DFT results

Be4Zn4S7Se (P3m1) by PET-OMat-S (machine-learned potential) => bulk modulus B 75 GPa
trigonal Hf3S4Se2 (P3m1, No. 156) by r2SCAN+D3(BJ) => lowest optical phonon frequency at Γ (imaginary shown as negative) 18.46 cm-1
tetragonal ZnAu2Ni (P4/mmm, No. 123) by WC => electronic DOS in a window of about ±0.2 eV centered on the Fermi energy 0.377 states/eV per atom, average Fermi velocity 5.024 10⁵ m/s
monoclinic zinc tungsten oxide (C2/c, No. 15) by DFT-LDA (remark: doubtful: it includes the strain energy of another functional's geometry) => E_form -2.15 eV atom⁻¹ [observed: ZnWO4 (monoclinic, P2/c): formation enthalpy -1273.8 kJ/mol (298 K)]
triclinic Al2TeSBr2 (P-1, No. 2) by r2SCAN+D4 => E_form -1.16 eV atom⁻¹
hexagonal Al3CoRu2Ti3 (P-62m, No. 189) by HSE => volume 14.4 Å³/atom
FePdCu2 (P4mm) by GGA-PBEsol (remark: without LO-TO splitting) => highest-frequency Γ mode without LO–TO splitting 267 cm-1
monoclinic ordered Hf0.5Zr0.5S2 (C2/m, No. 12), -3% uniaxial strain parallel to [010] by HSE12s => theoretical bandgap 1.40 eV
cubic PbZr3Ca4O12 (Im-3m, No. 229) by MACE-MPA-0 (machine-learned potential) => polycrystalline longitudinal sound velocity 7.208 km s⁻¹, polycrystalline shear wave velocity 3.874 km s⁻¹, Debye temperature from elastic wave velocities 526.5 K
rhombohedral PtMnCl6 (R-3, No. 148) by HSE => E_form -0.86 eV atom⁻¹
trigonal Pd9FeHf2 (P-3m1, No. 164) by MACE-MPA-0 (machine-learned potential) (remark: not the ground state) => VRH shear modulus G 82.77 GPa, Young's modulus (Voigt–Reuss–Hill average) 215.6 GPa, highest phonon frequency at q = 0 for the cell used in the calculation 210.9 cm-1, ΔE_mix vs. Pm-3m FePd3 and Pm-3m HfPd3 -3.875 meV atom⁻¹, ν (Hill average) 0.302, polycrystalline longitudinal sound velocity 4.941 km s⁻¹
orthorhombic PtSrSb2 (Cmmm, No. 65) by OFR2 (remark: doubtful) => average Fermi velocity 5.127 10⁵ m/s
orthorhombic dimanganese nitride (Pnnm, No. 58) by GGA-PBEsol => electronic DOS in a window of about ±0.4 eV centered on the Fermi energy 0.898 states/eV per atom, spin polarization ratio near the Fermi energy 10.21 %, highest spin magnetic moment among all atomic sites 1.674 μ_B [observed: Mn2N (orthorhombic, Pbcn): ordered moment 1.6 μB (for Mn, 120 K)]
orthorhombic Al6CuAg (Cmmm, No. 65) by DFT-LDA => electronic DOS in a window of about ±0.2 eV centered on the Fermi energy 0.300 states/eV per atom
rhombohedral yttrium nickelate (R-3c, No. 167) by r²SCAN => volume 10.3 Å³/atom
NiCuSb2 (P-3m1), -1% biaxial strain in the (11-20) plane by r²SCAN => a 4.043 Å, c 5.054 Å, ρ 8.412 g/cm^3, average nearest-neighbor distance 2.565 Å, shortest center-to-vertex distance in the Sb coordination polyhedron 2.602 Å, maximum distance from Sb to its first-shell neighbors 2.726 Å [observed: unstrained NiCuSb2 (P-3m1): a = 4.057, c = 5.134 Å (300 K, synchrotron powder XRD)]
monoclinic ordered ZnS0.6Te0.4 (C2, No. 5) by r²SCAN => average electronic part of the relative permittivity 6.527, mean long-wavelength refractive index 2.555
monoclinic InNaAg2I4 (P2/m, No. 10) by HSE => theoretical bandgap 1.99 eV
monoclinic VCa2N3 (C2/c, No. 15), lattice parameters set to Ca2NbN3 values by HSEsol => theoretical min. direct gap 1.656 eV
tetragonal SnV2 (I4/mmm, No. 139) by MACE-MPA-0 (machine-learned potential) => lowest optical phonon frequency at Γ (imaginary shown as negative) 154.9 cm-1
tetragonal Sc2Sr3O7 (I4/mmm, No. 139) by optB86b-vdW => volume 14.5 Å³/atom
Na2InGaH4 (Amm2), +0.8% uniaxial strain along [001] by HSE => theoretical bandgap 1.45 eV
BC8 elemental silicon by DFT-LDA => theoretical bandgap 0.00 eV [observed: band gap 0.03 eV (BC8, direct)]
tetragonal ordered BaCd2PSb0.5As0.5 (I4mm, No. 107) by mTASK => hole effective mass mh* harmonically averaged over directions 0.407 m_e
MnCd3O4 (Pmmm) by DFT-LDA => electronic DOS in a window of about ±0.4 eV centered on the Fermi energy 0.117 states/eV per atom, highest spin magnetic moment among all atomic sites 4.598 μ_B
Zr3Se4Te2 (P-3m1) by DFT-LDA => electronic DOS in a window of about ±0.2 eV centered on the Fermi energy 0.226 states/eV per atom
Rb2LiYF6 (Fm-3m) by mBEEF => volume 15.9 Å³/atom
cubic IrTiTa2 (Fm-3m, No. 225) by r²SCAN => volume 16.2 Å³/atom
Ti5Cu (Cmmm) by r²SCAN => E_form 0.04 eV atom⁻¹
rhombohedral InPd5 (R32, No. 155) by SCAN+rVV10 => electronic DOS in a window of about ±0.2 eV centered on the Fermi energy 0.769 states/eV per atom
eta-trimanganese dinitride, +3% biaxial strain parallel to (001) by PET-OMat-S (machine-learned potential) => volume 10.1 Å³/atom
orthorhombic Nb3CO2 (Amm2, No. 38) by r²SCAN => volume 11.9 Å³/atom